Calculated properties

O2Sn (C2, #5); rigid-ion Morse (force field); volume: 32 Å³ per atom; vs observed: O2Sn (P42/mnm): volume = 11.92 Å³/atom (diffraction)
As2CCa3Nb (P-6m2, #187); r²SCAN; volume: 23 Å³ per atom
HfLiZr2 (Pmm2, #25), +1.5% [001] uniaxial strain; MACE-MPA-0 (machine-learned potential); volume: 22 Å³ per atom
zinc-blende GaSb; revPBE; volume: 31 Å³ per atom
LaYAl2O6 (R32), -1.5% biaxial strain in the (0001) plane; GGA-PBE; volume: 11 Å³ per atom
FeNiPt (P3m1, #156); GGA-PBEsol; volume: 13 Å³ per atom
Ruddlesden-Popper O4Sr2Zr; MACE-MPA-0 (machine-learned potential); volume: 16 Å³ per atom
AlAs3Ga2 (P3m1, #156); PET-OMAD-S (machine-learned potential); volume: 23 Å³ per atom
LuGaAl2O6 (Cm); GGA-PBEsol; volume: 11 Å³ per atom
delafossite LaCuO2 (R-3m), +1.5% biaxial strain in the (0001) plane; r²SCAN; volume: 18 Å³ per atom; vs observed: unstrained LaCuO2 (R-3m): volume = 18.10 Å³/atom (diffraction)
Ga4PAs2Sb (I-42m); GGA-PBEsol; volume: 23 Å³ per atom
Rb3SbSe4 (I-42m, #121); GGA-PBE; volume: 49 Å³ per atom
YSc2AlN4 (I4/mmm); PET-OMAD-S+D3(BJ) (machine-learned potential); volume: 11 Å³ per atom
As4Bi2SeTe8 (Cm, #8); PBE+D3(BJ); volume: 29 Å³ per atom
Al4CuRh (I422, #97), -1% [001] uniaxial strain; GGA-PBEsol (remark: doubtful: the run may have ended in a false, metastable or unconverged electronic or spin state); volume: 15 Å³ per atom
HfTiGe2Si2 (F222); GGA-PBEsol; volume: 16 Å³ per atom